First-principles data

Compound & Symmetry & System & observed & Method & Remark & Result \\
\hline
KSrHgAs & F-43m & - & - & r²SCAN & - & reciprocal of the direction-averaged inverse hole effective mass 0.260 m_e \\
3C-SiC & F-43m & - & highest zone-centre phonon 797.5 cm⁻¹ (3C (zinc blende), 292 K, FTIR reflectance) & MACE-MPA-0 (machine-learned potential) & without LO-TO splitting & maximum zone-center phonon frequency (no LO-TO splitting) 745 1/cm \\
tetragonal K$_{2}$Cs$_{2}$OAt$_{2}$ & I4/mmm & - & - & PBEsol & - & atomic volume 41 A^3/atom \\
monoclinic Hf$_{2}$S$_{3}$Se & Pm & -2.25% biaxial strain in the (100) plane & - & CAM-B3LYP & - & calculated band gap E$_{g}$ 3.8 eV \\
monoclinic AcLaLi$_{4}$K$_{2}$As$_{4}$ & C2/m & +0.5% biaxial strain in the (001) plane & - & PBEsol & without LO-TO splitting & maximum zone-center phonon frequency (no LO-TO splitting) 388 1/cm \\
tetragonal In$_{3}$ZrHfMg & I4/mmm & - & - & OFR2 & - & formation energy from the elements -0.2 eV/atom \\
Al2SiTe & I-42d & - & - & rSCAN & - & atomic volume 26 A^3/atom \\
tetragonal Al$_{2}$Ga$_{3}$N$_{2}$Sb$_{3}$ & I-4m2 & - & - & mBEEF & - & calculated band gap E$_{g}$ 0.0 eV \\
CaCrMnP2 & I-4m2 & -3% biaxial strain in the (100) plane & - & PET-OMat-S (machine-learned potential) & - & atomic volume 15 A^3/atom \\
monoclinic InZnF$_{5}$ & C2/c & - & - & PBEsol & - & bulk elastic modulus 95 GPa \\
monoclinic Ga$_{2}$In$_{3}$P$_{2}$Sb$_{3}$ & C2 & +1.6% biaxial strain in the (010) plane & - & evGW@r2SCAN & - & calculated lowest direct band-gap energy E$_{dir}$ 0.730 eV \\
orthorhombic MoTi & Imma & - & - & r2SCAN+SOC & - & atomic volume 16 A^3/atom \\
Y2AlInO6 & Cm & - & - & PBEsol & - & formation energy from the elements -3.0 eV/atom \\
orthorhombic CdSr$_{2}$PSb & Cmc2$_{1}$ & - & - & PBEsol & - & reciprocal of the direction-averaged inverse hole effective mass 0.304 m_e; Hill-averaged shear modulus G$_{H}$ 25.44 GPa; Young's modulus E in the Hill approximation 63.58 GPa; VRH Poisson's ratio 0.250; aggregate compressional wave velocity V$_{P}$ 3.904 km s⁻¹ \\
orthorhombic RbKAsOF$_{5}$ & Imm2 & - & - & SevenNet-0+D3(BJ) (machine-learned potential) & - & Hill-averaged shear modulus G$_{H}$ 8.19 GPa; Young's modulus E in the Hill approximation 21.53 GPa; highest Γ-point phonon frequency of the simulation cell 841.2 1/cm; VRH Poisson's ratio 0.315; aggregate compressional wave velocity V$_{P}$ 2.964 km s⁻¹; polycrystalline shear wave velocity 1.540 km s⁻¹ \\
rhombohedral Ag$_{2}$CuSr$_{3}$As$_{3}$ & R32 & at 6 GPa & - & PET-OMat-S (machine-learned potential) & without LO-TO splitting & maximum zone-center phonon frequency (no LO-TO splitting) 245 1/cm \\